Task: estimate the rigid-ion Morse (force field) result for α-quartz GeO2 in P3221, no. 154.
Answer: GH 21.42 GPa, VRH-averaged elastic modulus E 37.32 GPa, C11 49.61 GPa, C12 -11.03 GPa, C13 -6.16 GPa and C33 36.95 GPa
In the lab, GeO2 (P3221) shows a C11 of 64 GPa (single crystal, Brillouin scattering), a C12 of 22 GPa (single crystal, Brillouin scattering), a C13 of 32 GPa (single crystal, Brillouin scattering) and a C33 of 118 GPa (single crystal, Brillouin scattering). In the lab, GeO2 (amorphous) shows a Young's modulus of 43 GPa. In the lab, GeO2 (rutile structure, P42/mnm) shows a shear modulus of 150.8 GPa (298 K, isotropic average).

Q: What does DFT (PBEsol) give for nickel oxide (NiO) in R-3m, no. 166 (remark: doubtful)?
A: The GH is 74.39 GPa, the VRH-averaged elastic modulus E is 202.1 GPa, the C11 is 335.1 GPa, the C12 is 181.8 GPa, the C13 is 200.9 GPa and the C33 is 298.5 GPa.
Experiment gives it a shear modulus of 89.5 GPa (trigonal, single crystal, 300 K, Hill average from single-crystal constants, ultrasonic pulse) and a Young's modulus of 231.9 GPa (single crystal, 298 K, Voigt-Reuss-Hill average of measured pseudocubic elastic constants).

Task: estimate the WC result for ruthenium iron selenide (RuFeSe4) in P2/m, no. 10.
Answer: GH 89.70 GPa, VRH-averaged elastic modulus E 222.7 GPa, νH 0.241, polycrystalline longitudinal sound velocity 5.928 km s⁻¹ and transverse acoustic velocity vT in polycrystalline form 3.462 km s⁻¹

Task: estimate the GFN1-xTB (tight binding) result for C in Fd-3m.
Answer: GH 508.3 GPa, VRH-averaged elastic modulus E 1156 GPa, C11 1068 GPa, C12 261.2 GPa, C44 593.3 GPa and νH 0.137
In the lab, it shows a shear modulus of 535 GPa (diamond, isotropic average), a Young's modulus of 1141 GPa (diamond, indenter tip), a C11 of 1076 GPa (diamond, single crystal, 293 K, ultrasonic), a C12 of 124.7 GPa (diamond, single crystal), a C44 of 576 GPa (diamond, single crystal, 298 K, adiabatic) and a Poisson's ratio of 0.07 (diamond, 298 K).